First-principles data

| crystal | space group | case | theory | remark | result | measured |
|---|---|---|---|---|---|---|
| La4B2N5 | C2/m | - | PBEsol | - | formation energy per atom -1.47 eV atom⁻¹ | - |
| Ba2ZrTiO6 | Amm2 | - | revPBE | - | cell volume per atom 14.7 A^3/atom | - |
| TiGeO4 | P21/c | -3% uniaxial strain along [100] | PBEsol | - | calculated VBM–CBM gap 1.56 eV | - |
| alpha-quartz SiO2 | P3221 | - | HSE06@PBE | - | calculated VBM–CBM gap 7.44 eV | band gap = 9.0 eV (quartz, approximate) |
| InAlGa2N3P | Pm | - | r2SCAN+rVV10 | doubtful: it includes the strain energy of another functional's geometry | formation energy per atom -0.48 eV atom⁻¹ | - |
| MgHgTe2 | R-3m | - | PBEsol | - | cell volume per atom 26.8 A^3/atom | - |
| In2Ga3As5 | R3m | (0001) plane strained biaxially by -2% | PBE | - | out-of-plane strain ε_⊥ for the (0001) orientation 0.999 % | - |
| trigonal Te | P3121 | +3% biaxial strain in the (0001) plane | PBEsol+D3 | without LO-TO splitting | highest-frequency Γ mode without LO–TO splitting 125 cm⁻¹ | unstrained Te (trigonal, P3121): highest zone-centre phonon = 140 cm⁻¹ (300 K, Raman scattering) |
| VAsCl | Amm2 | -2.4% strain applied along the [001] axis | LDA | - | magnetic moment 0.00 μB/atom | - |
| LaAg2 | P6/mmm | - | PW91 | - | cell volume per atom 25.1 A^3/atom | - |
| Ti2TaNi2PdGe3 | Amm2 | (001) plane strained biaxially by -0.75% | PBEsol | - | cell volume per atom 14.1 A^3/atom | - |
| Mg3CdO4 | Pm-3m | - | r2SCAN | - | electron effective mass m* 0.28 m0 | - |
| ScY2AlO6 | R3 | - | PBEsol | - | cell volume per atom 12.0 A^3/atom | - |
| LiScN2I2 | P21/c | - | PET-OMat-S (machine-learned potential) | - | cell volume per atom 29.0 A^3/atom | - |
| ZrO2 | P42/nmc | +1% strain applied along the [001] axis | PBEsol | - | elastic strain energy 0.840 meV atom⁻¹; uniaxial stress (tension positive) 2.878 GPa | - |
| Hf2Sn2SeS7 | P1 | - | HSE06@PBE | doubtful: the step to a band edge, which was taken from another method's bands, may not hold here | calculated minimum direct band gap 0.649 eV | - |
| MnZn3SeTe3 | Amm2 | under 4 GPa pressure | BLYP | - | magnetic moment 0.62 μB/atom | - |
| RbPbBr3 | Pm-3m | at 2 GPa | LDA | - | Hill-averaged Poisson ratio 0.369 | - |
| hexagonal Mg2Ni | - | -1% strain applied along the [0001] axis | LDA | - | unit-cell edge length a 5.089 Å; cell parameter along the c axis 12.78 Å; density ρ 3.732 g/cm^3; average nearest-neighbour interatomic distance 2.581 Å; shortest bond length from Ni to its first coordination sphere 2.544 Å; longest Ni–neighbour distance in the first coordination sphere 2.624 Å | unstrained Mg2Ni (Mg2Ni type, P6222): a = 5.207, c = 13.254 Å; unstrained Mg2Ni (hexagonal, P6222): density = 3.43 g/cm³ (calculated from unit cell) |
| α-Mg2SiO4 | - | under 5 GPa pressure | PET-OMat-S+D3(BJ) (machine-learned potential) | - | cell volume per atom 10.0 A^3/atom | Mg2SiO4 (Pnma) at ambient pressure: volume = 10.33 Å³/atom (298 K, diffraction) |
| Sn4SeTe7 | P3m1 | on the lattice of W4SeTe7 | LDA | - | electronic DOS in a window of about ±0.4 eV centered on the Fermi energy 0.628 states/eV per atom | - |
| HfTi2TaN4 | P3m1 | - | PET-OMAD-S (machine-learned potential) | without LO-TO splitting | highest-frequency Γ mode without LO–TO splitting 694 cm⁻¹ | - |
| HfMoO5 | C2/m | -1.6% strain applied along the [100] axis | PBE | - | elastic strain energy 2.011 meV atom⁻¹; uniaxial stress (tension positive) -2.655 GPa | - |
| In7GaTe4Se4 | Pm | - | MACE-MPA-0+D3(BJ) (machine-learned potential) | - | cell volume per atom 32.0 A^3/atom | - |
| Mo2Se3Te | P3m1 | (0001) plane strained biaxially by -1% | rev-vdW-DF2 | - | calculated VBM–CBM gap 0.58 eV | Mo2Se3Te (alloy, P63/mmc): optical gap = 1.42 eV (1 layer, photoluminescence peak) |
| zeta phase FeZn13 | - | (001) plane strained biaxially by +1.5% | PBEsol | doubtful | elastic strain energy 3.046 meV atom⁻¹ | - |
| BaEuCuSi3 | Fddd | - | PBE+U | - | unit-cell edge length a 8.337 Å; unit-cell parameter b 14.36 Å; cell parameter along the c axis 19.05 Å | - |
| FeCo2NiB4 | Pm | under 4 GPa pressure | LDA | - | magnetic moment 0.00 μB/atom | - |
| B11 TiCu | - | - | PBE | - | electronic DOS in a window of about ±0.2 eV centered on the Fermi energy 0.624 states/eV per atom; mean magnitude of the group velocity on the Fermi surface 3.762 10⁵ m/s; structural energy difference relative to the P-6m2 form -247.8 meV atom⁻¹ | - |
| ScYN2 | P4/mmm | - | LAK | - | cell volume per atom 13.5 A^3/atom | - |
| Sn2Ge2Se3Te | Pm | +1.6% uniaxial deformation along [010], cell otherwise fixed | GLLB-SC | - | electron effective mass m* 0.32 m0 | - |
| Zn2SeS | P3m1 | -1% uniaxial strain along [11-20] | PBEsol | - | cell volume per atom 20.7 A^3/atom | - |